Calculated properties

| crystal | space group | case | experiment | method | remark | top zone-centre optical mode [1/cm] |
|---|---|---|---|---|---|---|
| AlGa₅P₄Sb₂ | Pmm2 | ε_biax = -1.5% in the (001) plane | - | MACE-MPA-0 (machine-learned potential) | without LO-TO splitting | 402 |
| TlKI₂ | R3m | under uniaxial strain of +3% in the [11-20] direction | - | HSE06 | without LO-TO splitting | 101 |
| CuNa₂SbS₄ | I-42m | - | - | HSE06 | without LO-TO splitting | 368 |
| AuRbH₂I₄ | I222 | - | - | HSE06 | without LO-TO splitting | 658 |
| Y₂SiS | R-3m | - | - | HSEsol | without LO-TO splitting | 339 |
| TiNbC | R3m | - | - | HSE06 | without LO-TO splitting | 681 |
| VRu3 | Pm-3m | - | - | MACE-MPA-0 (machine-learned potential) | without LO-TO splitting | 146 |
| NiYB₂ | Amm2 | - | - | HISS | without LO-TO splitting | 1060 |
| AlLi₂CaS₄ | I-42m | - | - | PBEsol | without LO-TO splitting | 435 |
| AgScS₂ | C2 | - | - | PBEsol | without LO-TO splitting | 317 |
| RhRuMnGe | F-43m | - | - | MACE-MPA-0 (machine-learned potential) | without LO-TO splitting | 232 |
| Al₃CoTi₂ | R-3m | at a pressure of 4 GPa | - | PBEsol | without LO-TO splitting | 568 |
| Mg₂SrP₂ | P-3m1 | - | - | PET-OMAD-S (machine-learned potential) | without LO-TO splitting | 308 |
| AlCuCoW | P4mm | - | - | EAM (force field) | doubtful: it relaxed to a cell whose proportions differ from the given one's by over 8%; without LO-TO splitting | 286 |
| Mo₃Nb₂Al | Cmmm | - | - | PBEsol | without LO-TO splitting | 341 |
| InCuSSe | I2₁2₁2₁ | - | - | r2SCAN | without LO-TO splitting | 300 |
| IrNiCo₂Zr₂ | C2/m | - | - | HISS | without LO-TO splitting | 339 |
| Al₆As₅Sb | P-4m2 | at a pressure of 2 GPa | - | PBEsol | without LO-TO splitting | 386 |
| Au₄MnHf | C2/m | - | - | HSE06 | without LO-TO splitting | 186 |
| KNa2P | Pmmn | +0.75% biaxial strain in the (001) plane | - | PBEsol | without LO-TO splitting | 228 |
| TaLuSe₄ | P2/c | - | - | r2SCAN | without LO-TO splitting | 267 |
| Li2MgCdSb2 | P-4m2 | - | - | MACE-MPA-0 (machine-learned potential) | without LO-TO splitting | 290 |
| AuLuOSe | Cmme | - | - | r2SCAN | without LO-TO splitting | 522 |
| β-HgS | F-43m | -0.5% uniaxial strain along [001] | HgS (F-43m): highest zone-centre phonon 177 cm⁻¹ (film, optical spectra) | r2SCAN | without LO-TO splitting | 159 |